Computed values

crystal & symmetry & case & method & remark & result & experimental value \\
\hline
FePdAl2 & P4/mmm & on the lattice of FeNiAl2 & HSE12s & - & density of states within about 0.2 eV of the Fermi level 0.167 states/eV per atom; mean Fermi velocity 8.357 10⁵ m/s & - \\
HBr & I4mm & - & MS2 & doubtful: it includes the strain energy of another functional's geometry & energy relative to the Cmc21 structure 20.58 meV/atom & - \\
MoTa2Se3Te3 & P3m1 & - & SCAN+rVV10 & - & volume 24 Å³ per atom & - \\
C10H8I2N2Pt & C2/c & at 2 GPa & rVV10 & - & volume 12 Å³ per atom & C10H8I2N2Pt (C2/c) at ambient pressure: volume 13.24 Å³/atom (295 K, diffraction) \\
Ni8Zn & I4/mmm & +2% uniaxial strain along [110] & SOGGA & - & density of states within about 0.2 eV of the Fermi level 1.583 states/eV per atom; spin polarisation near the Fermi level -69.78 %; largest spin moment on one atom 0.500 μB & - \\
NbPtAg3Pd & P1 & - & DFT-HSE06 & doubtful: it includes the strain energy of another functional's geometry & formation energy -0.1 eV per atom & - \\
SrMg2Cu2 & I4/mmm & - & PET-OMat-S (machine-learned potential) & - & elastic constant C44 22.71 GPa; Poisson's ratio (Hill average) 0.309; longitudinal speed of sound in a polycrystal 4.056 km/s; transverse speed of sound in a polycrystal 2.133 km/s; elastic Debye temperature 252.2 K & - \\
MgCl2 & - & 2D sheet, +0.5% biaxial strain in its plane & WC & - & ionization potential 8.3 eV & - \\
CaCoGe & Pnma & at 6 GPa & r²SCAN+rVV10 & - & density of states within about 0.4 eV of the Fermi level 0.676 states/eV per atom; enthalpy relative to the P4/nmm structure 51.70 meV/atom & - \\
Ca2NCl & R-3m & +1.5% shear strain between [1-100] and [11-20] & HSE06@PBE & - & calculated smallest direct gap 3.652 eV & - \\
Cu4MnTe3Se & Cm & - & PBEsol+DMFT & - & largest lasting moment of a d shell in the paramagnet 3.663 μB; largest instantaneous moment of a d shell 3.802 μB & - \\
U3O8 & Cmmm & +1.5% biaxial strain in the (010) plane & DFT-HSE06 & - & largest spin moment on one atom 0.847 μB; energy relative to the unstrained cell 8.504 meV/atom; mean in-plane stress, positive in tension 5.840 GPa & - \\
VRuPd2 & P4/mmm & - & AM05 & - & density of states within about 0.2 eV of the Fermi level 0.846 states/eV per atom; mean Fermi velocity 3.050 10⁵ m/s & - \\
Mn2FeGe3 & Cmmm & - & DFT-HSE06 & - & calculated band gap 0.0 eV & - \\
Ni3Zn & I4/mmm & - & r²SCAN+rVV10 & - & mean Fermi velocity 2.636 10⁵ m/s; spin polarisation near the Fermi level -65.61 %; largest spin moment on one atom 0.694 μB & - \\
ZrNbMo2Cr4C4 & I4mm & - & DFT-PBEsol & - & volume 11 Å³ per atom & - \\
BaGe3Te4 & Pm & +1.5% biaxial strain in the (100) plane & DFT-PBEsol & - & calculated band gap 0.6 eV & - \\
InAlSbAs & Pmm2 & - & DFT-PBEsol & without LO-TO splitting & highest zone-center phonon frequency 323 cm⁻¹ & - \\
NiAs-type AlP & - & -2.25% biaxial strain in the (11-20) plane & DFT (LDA) & - & density of states within about 0.2 eV of the Fermi level 0.141 states/eV per atom & - \\
CuGaSiSe4 & Aem2 & - & PET-OMat-S (machine-learned potential) & - & shear modulus (Hill average) 20.78 GPa; Young's modulus (Hill average) 52.11 GPa; highest zone-centre vibration of the computed cell 421.2 cm⁻¹; energy relative to the I-4 order 37.81 meV/atom; Poisson's ratio (Hill average) 0.254; longitudinal speed of sound in a polycrystal 3.665 km/s & - \\
Pd3Al & Pm-3m & - & N12-SX & - & calculated band gap 0.0 eV & - \\
FeB-type HfSi & Pnma & - & DFT-PBEsol & - & density of states within about 0.4 eV of the Fermi level 0.265 states/eV per atom & - \\
NaCuC2 & P4/mmm & - & r²SCAN+D3(BJ) & - & calculated smallest direct gap 1.127 eV & - \\
Y6CuAuAl4 & I4/mmm & on the lattice of Sc6CuAuAl4 & HSEsol & - & calculated band gap 0.0 eV & - \\